First-principles data

We ran DFT-PBE on Cr4AlCuS8 [F-43m] ((111)-plane biaxial strain: +1%, cell clamped out of plane) and found that its net magnetic moment is 0.86 μB per atom.
We ran DFT-PBE on Ni3Pd2Co3 [Pm] and found that its net magnetic moment is 1.02 μB per atom.
When FeCr3O6 [R3] is calculated with mBJ, the net magnetic moment is 0.20 μB per atom.
We ran DFT-PBE on SrCaFe2O6 [P4/mmm] and found that its net magnetic moment is 0.71 μB per atom.
When VTaO4 [P21/c] is calculated with RPBE, the net magnetic moment is 0.33 μB per atom.
We ran PBE+U on Mn3Ni2VO8 [C2/m] and found that its net magnetic moment is 0.00 μB per atom.
We ran DFT-PBE on Fe3CoNi2 [C2/m] (+2% biaxial strain in the (001) plane) and found that its net magnetic moment is 1.77 μB per atom.
When NbTiPb2O6 [P4/mmm] is calculated with DFT-PBE (remark: doubtful), the net magnetic moment is 0.03 μB per atom.
We ran DFT (LDA) on VMgBaO4 [I4mm] and found that its net magnetic moment is 0.08 μB per atom.
When Ca2TiMnO6 [P4/mmm] (on the lattice of Sr2TiMnO6) is calculated with DFT (LDA), the net magnetic moment is 0.30 μB per atom.
When ReTiTe4 [P-6m2] is calculated with DFT (r2SCAN), the net magnetic moment is 0.13 μB per atom.
When VMg4N4 [P-43m] (+1.2% isotropic strain within the (110) plane) is calculated with DFT-PBEsol, the net magnetic moment is 0.11 μB per atom.
We ran AM05 on NbVC2 [P-6m2] (-1.5% isotropic strain within the (0001) plane) and found that its net magnetic moment is 0.10 μB per atom.
When FeNi [R-3m] (+1% isotropic strain within the (0001) plane) is calculated with DFT-PBEsol, the net magnetic moment is 1.57 μB per atom. As measured, unstrained Fe0.5Ni0.5 (alloy, Fm-3m) has a saturation moment per atom of 1.69 μB (experimental value quoted from Swartzendruber et al.).
When VWHf2O8 [Cmmm] ((100)-plane biaxial strain: +2%, cell clamped out of plane) is calculated with DFT (LDA), the net magnetic moment is 0.25 μB per atom.
When Ru2LaNaO6 [Imm2] is calculated with DFT (r2SCAN), the net magnetic moment is 0.40 μB per atom.
When Mn4MoSiC [Cmc21] is calculated with DFT-PBE, the net magnetic moment is 0.34 μB per atom.
We ran PBE+U on FeVBaO4 [Cm] and found that its net magnetic moment is 0.00 μB per atom.
We ran DFT (r2SCAN) on CrCoCuF6 [P42nm] and found that its net magnetic moment is 0.00 μB per atom.
When rubidium tetrachlorocuprate (Rb2CuCl4) [Cmce] (+1% isotropic strain within the (001) plane) is calculated with DFT-PBEsol, the net magnetic moment is 0.13 μB per atom.
When cubic VCaO3 is calculated with DFT-PBE (remark: doubtful), the net magnetic moment is 0.07 μB per atom.
When TaFeCa2O6 [P4/mmm] is calculated with DFT-PBEsol, the net magnetic moment is 0.37 μB per atom.
When AlCo2Ni [P21/m] is calculated with vdW-DF, the net magnetic moment is 0.65 μB per atom.
We ran DFT-PBE on MgCu2O4 [R3m] and found that its net magnetic moment is 0.13 μB per atom.
We ran PBEsol+U on CsKMnF4 [I4mm] (on the lattice of RbKMnF4) and found that its net magnetic moment is 0.71 μB per atom.
When Co2LiO4 [Imma] is calculated with HSE03, the net magnetic moment is 0.00 μB per atom.
When SnRuSr2O6 [P4/mmm] is calculated with DFT-PBEsol, the net magnetic moment is 0.06 μB per atom.
We ran DFT-PBEsol on CrLiS2 [C2/m] (+1.6% isotropic strain within the (001) plane) and found that its net magnetic moment is 0.00 μB per atom.
When an ultrathin sheet of iron thiogallate (FeGa2S4) (biaxially strained in plane by +0.75%) is calculated with DFT-PBE, the net magnetic moment is 0.55 μB per atom.
We ran optB86b-vdW on zirconium cobalt hydride (ZrCoH3) [Cmcm] and found that its net magnetic moment is 0.12 μB per atom.
When CrNaCsO3 [Cmcm] is calculated with DFT (r2SCAN), the net magnetic moment is 0.33 μB per atom.
We ran PBE+U on Ni4FeMnO8 [F-43m] and found that its net magnetic moment is 1.07 μB per atom.